First-principles data

Calculations on monoclinic (HF)2(CO2) (No. 8) with r2SCAN+rVV10 yield an atomic volume of 12.5 Å³ per atom. With r2SCAN meta-GGA, we obtain for tetragonal NiMg2H4 (No. 88) an atomic volume of 11.3 Å³ per atom. Experiment gives NiMg2H4 (C2/m) a volume of 9.81 Å³/atom (diffraction). With r2SCAN meta-GGA, we obtain for tetragonal Cu2SrSi2 (No. 139) an atomic volume of 17.2 Å³ per atom. As measured, it has a volume of 17.64 Å³/atom (diffraction). Calculations on tetragonal InCuGe2P4 (No. 82) with r2SCAN meta-GGA yield an atomic volume of 20.6 Å³ per atom. Calculations on tetragonal InLi5O4 (No. 121) with r2SCAN+rVV10 yield an atomic volume of 10.0 Å³ per atom. Calculations on tetragonal PbHgP2 (No. 122) with r2SCAN meta-GGA yield an atomic volume of 27.0 Å³ per atom. Calculations on trigonal BaSb2O6 (No. 162) with r2SCAN+rVV10 yield an atomic volume of 15.6 Å³ per atom. As measured, it has a volume of 15.59 Å³/atom (294 K, diffraction). With rev-vdW-DF2, we obtain for orthorhombic InNO2Cl2 (No. 44) an atomic volume of 19.9 Å³ per atom. Calculations on orthorhombic NiK2F5 (No. 19) with r2SCAN+U yield an atomic volume of 14.2 Å³ per atom. Calculations on cubic TlTbLi2 (No. 225) with r2SCAN meta-GGA yield an atomic volume of 19.8 Å³ per atom. Calculations on Rh2IrPt4Cu2 (I4mm) with GGA-PBEsol yield an atomic volume of 13.8 Å³ per atom. With r2SCAN meta-GGA, we obtain for tetragonal ThBe2F8 (No. 119) an atomic volume of 13.5 Å³ per atom. Calculations on ZrBeP (P63/mmc) with r2SCAN meta-GGA yield an atomic volume of 13.7 Å³ per atom. Calculations on trigonal HgBi2Te3 (No. 164) with r2SCAN meta-GGA yield an atomic volume of 36.0 Å³ per atom. With r2SCAN meta-GGA, we obtain for h-RuZrP an atomic volume of 15.2 Å³ per atom. With r2SCAN+rVV10, we obtain for cubic PbCsH3 (No. 221) an atomic volume of 19.4 Å³ per atom. With GGA-PBE, we obtain for orthorhombic V6NbSb (No. 25) an atomic volume of 15.0 Å³ per atom. With r2SCAN meta-GGA, we obtain for tetragonal CsRbN6 (No. 127) an atomic volume of 20.2 Å³ per atom. Calculations on monoclinic P2SBr2 (No. 13) with r2SCAN+D4 yield an atomic volume of 32.7 Å³ per atom. Calculations on cubic RuFe2Ge (No. 216) with r2SCAN meta-GGA yield an atomic volume of 12.6 Å³ per atom. Calculations on trigonal MgLa5 (No. 164) with r2SCAN meta-GGA yield an atomic volume of 35.2 Å³ per atom. With r2SCAN+rVV10, we obtain for Nb4O9I2 (Imm2) an atomic volume of 16.8 Å³ per atom. With r2SCAN+rVV10, we obtain for orthorhombic NbCsSe3 (No. 36) an atomic volume of 30.2 Å³ per atom. Calculations on orthorhombic MgS3 (No. 43) with r2SCAN meta-GGA yield an atomic volume of 20.4 Å³ per atom. With r2SCAN meta-GGA, we obtain for rhombohedral Ti2MgCaO6 (No. 146) an atomic volume of 11.1 Å³ per atom. Calculations on hexagonal PdLiF2 (No. 194) with r2SCAN meta-GGA yield an atomic volume of 10.6 Å³ per atom. Calculations on trigonal V8Cd5Li4O27 (No. 143) with r2SCAN meta-GGA yield an atomic volume of 10.9 Å³ per atom. With r2SCAN+rVV10, we obtain for hexagonal Cu2Ca2I (No. 187) an atomic volume of 25.3 Å³ per atom. With r2SCAN meta-GGA, we obtain for tetragonal Au4Sc (No. 87) an atomic volume of 17.7 Å³ per atom. Calculations on orthorhombic Pt2Ca2Si (No. 43) with r2SCAN meta-GGA yield an atomic volume of 20.9 Å³ per atom. Calculations on Gd2S3-type Y2O3 with r2SCAN meta-GGA yield an atomic volume of 12.8 Å³ per atom. In the lab, Y2O3 (Ia-3) shows a volume of 14.81 Å³/atom (diffraction). With r2SCAN+rVV10, we obtain for tetragonal Hg2GeSe4 (No. 82) an atomic volume of 26.4 Å³ per atom. In experiments on it, the volume is 25.87 Å³/atom (150 K, diffraction).